Calculated properties

| crystal | symmetry | case | method | computed widest DOS gap near the Fermi level EF [eV] | computed ε(lowest unoccupied) − ε(highest occupied) [eV] | experiment |
|---|---|---|---|---|---|---|
| alpha-Si3N4 | P31c | neutral Si vacancy (site 2 of 2), 28-atom cell | DFT (PBE) | 3.607 | 0.000 | undoped Si3N4 (P31c): optical gap 5.6 eV (powder, diffuse reflectance edge) |